Computed values

In the lab, SiO2 (P41212) shows a = 4.97, c = 6.94 Å (low-cristobalite) and a density of 2.26 g/cm³ (cristobalite, X-ray density, phase in fly ash sintered at 1200 C, X-ray diffraction). With GGA-PBEsol, we obtain for alpha-cristobalite SiO2 [P41212] a cell length a of 5.027 Å, a lattice parameter c of 7.006 Å, a crystallographic density Dx of 2.254 g/cc, a mean NN distance of 1.620 Å and a minimum nearest-neighbour distance of 1.620 Å. With GGA-PBE, we obtain for boron on the silicon site (next to 1 Si and 3 Sn) in ordered Si0.5Ge0.25Sn0.25 [P3m1] (1 in 18) a cell length a of 4.069 Å, a lattice parameter c of 6.752 Å, an average distance from the impurity site to the 4 nearest atoms of 2.231 Å and a relative change in mean atomic volume of -2.728 %. With PBE+D3(BJ), we obtain for bismuth on the molybdenum site (next to 6 S) in Mo1 S1 Se1 [P-3m1] (1 in 12) a cell length a of 3.283 Å, a lattice parameter c of 24.56 Å, an average distance from the impurity site to the 6 nearest atoms of 2.704 Å and a relative change in mean atomic volume of 3.488 %. With GGA-PBEsol, we obtain for L10 NiPt [P4/mmm] a cell length a of 2.678 Å, a lattice parameter c of 3.575 Å, a crystallographic density Dx of 16.43 g/cc, a mean NN distance of 2.604 Å and a minimum nearest-neighbour distance of 2.604 Å. Calculations on CdZn3Se4 [P-43m] with GGA-PBEsol yield a cell length a of 5.745 Å. Calculations on a (100)-oriented film of F1 P1 Sr1 Zn1 (about 8 Å thick) with GGA-PBE yield a cell length a of 4.045 Å, a cell parameter along the b axis of 9.073 Å, a mean NN distance of 2.397 Å and a geometric thickness (center to center of the outermost atoms) of 6.338 Å. Calculations on C5 Pb2 Si3 [C2] with GGA-PBE yield a cell length a of 10.46 Å, a cell parameter along the b axis of 4.751 Å, a lattice parameter c of 7.418 Å, a crystallographic density Dx of 7.021 g/cc, a mean NN distance of 1.974 Å and a β (conventional cell) of 134.2 degrees. With GGA-PBEsol, we obtain for Ni1 Pt1 Si2 Ti2 [Pmn21] a cell length a of 3.703 Å, a cell parameter along the b axis of 6.197 Å and a lattice parameter c of 7.176 Å. With GGA-PBE, we obtain for Bi4 Cl1 O4 P1 [C2/m] a cell length a of 12.61 Å, a cell parameter along the b axis of 3.885 Å, a lattice parameter c of 8.140 Å, a crystallographic density Dx of 8.227 g/cc, a mean NN distance of 2.405 Å and a β (conventional cell) of 101.9 degrees. As measured, PdSe2 (distorted pyrite-type orthorhombic, Pbca) has a density of 6.77 g/cm³. With GGA-PBEsol, we obtain for PdSe2 [Pa-3] a cell length a of 6.151 Å, a crystallographic density Dx of 7.545 g/cc, a mean NN distance of 2.490 Å and a mean interatomic distance between selenium and its 4 nearest neighbouring atoms of 2.540 Å. Calculations on Mg1 N2 Ru1 [R3m] with r²SCAN yield a cell length a of 3.248 Å and a lattice parameter c of 16.07 Å. Calculations on ordered Ta0.5Nb0.5C [P-6m2] with GGA-PBEsol yield a cell length a of 3.684 Å and a lattice parameter c of 4.390 Å. Calculations on W2AuAl5 [P4/mmm] with GGA-PBE yield a cell length a of 3.891 Å and a lattice parameter c of 8.283 Å. Calculations on oxygen on the nitrogen site (next to 3 Hf and 3 Zr) in C1 Hf2 N3 Zr2 [R-3m] (8.33% O) with GGA-PBE yield a cell length a of 3.252 Å, a lattice parameter c of 31.89 Å, an average distance from the impurity site to the 6 nearest atoms of 2.378 Å and a relative change in mean atomic volume of 0.142 %. With GGA-PBEsol, we obtain for tin on the antimony site (site 5 of 6) in ordered In0.5Al0.5Sb [P3m1] (1 in 18) a cell length a of 4.489 Å, a lattice parameter c of 21.91 Å, an average distance from the impurity site to the 4 nearest atoms of 2.694 Å and a relative change in mean atomic volume of -0.089 %. Calculations on Cd4ZnTe5 [Cm] with GGA-PBEsol yield a cell length a of 7.843 Å, a cell parameter along the b axis of 4.529 Å and a lattice parameter c of 18.73 Å. Experimentally, Pb2MoO5 (C2/m) has a = 14.222, b = 5.785, c = 7.326 Å (single crystal, single-crystal X-ray diffraction, on the paper's own axes) and a density of 7.1 g/cm³ (single crystal). Calculations on Pb2MoO5 [C2/m] with GGA-PBE yield a cell length a of 14.38 Å, a cell parameter along the b axis of 5.940 Å, a lattice parameter c of 7.511 Å, a crystallographic density Dx of 6.593 g/cc, a mean NN distance of 1.992 Å and a β (conventional cell) of 112.0 degrees. Calculations on oxygen on the nitrogen site (next to 4 Hf and 2 Ti) in ordered Hf0.75Ti0.25N [Pm-3m] (1 in 16) with GGA-PBE yield a cell length a of 4.491 Å, an average distance from the impurity site to the 6 nearest atoms of 2.364 Å and a relative change in mean atomic volume of 0.357 %. With GGA-PBEsol, we obtain for Si substituting for As in Ca4BiAs [I4mm] (1 in 5) a cell length a of 4.645 Å, a lattice parameter c of 16.34 Å, an average distance from the impurity site to the 9 nearest atoms of 3.151 Å and a relative change in mean atomic volume of -0.072 %. With GGA-PBEsol, we obtain for a 2D sheet of ordered In0.5Ga0.5Se0.5Te0.5 a cell length a of 4.005 Å, a mean NN distance of 2.618 Å, a geometric thickness (center to center of the outermost atoms) of 5.203 Å and a mean interatomic distance between gallium and its 4 nearest neighbouring atoms of 2.562 Å. Calculations on Co3NiSi8 [Pm-3m] with GGA-PBEsol yield a cell length a of 5.336 Å, a crystallographic density Dx of 5.031 g/cc, a mean NN distance of 2.306 Å and a mean interatomic distance between nickel and its 8 nearest neighbouring atoms of 2.329 Å. Calculations on palladium on the lithium site in Li1 O2 V1 [P4/mmm] (1 in 8) with GGA-PBEsol yield a cell length a of 2.878 Å, a lattice parameter c of 4.037 Å, an average distance from the impurity site to the 6 nearest atoms of 2.155 Å and a relative change in mean atomic volume of 3.899 %. Calculations on magnesium on the silicon site (site 4 of 5) in Ge5 Si9 [C2] (11.1% Mg) with GGA-PBE yield a cell length a of 12.47 Å, a cell parameter along the b axis of 5.717 Å, a lattice parameter c of 8.877 Å, an average distance from the impurity site to the 4 nearest atoms of 2.609 Å and a relative change in mean atomic volume of 3.648 %. Calculations on Rh2O3(II)-type Al2O3 with GGA-PBE yield a cell length a of 7.091 Å, a cell parameter along the b axis of 4.848 Å and a lattice parameter c of 4.988 Å.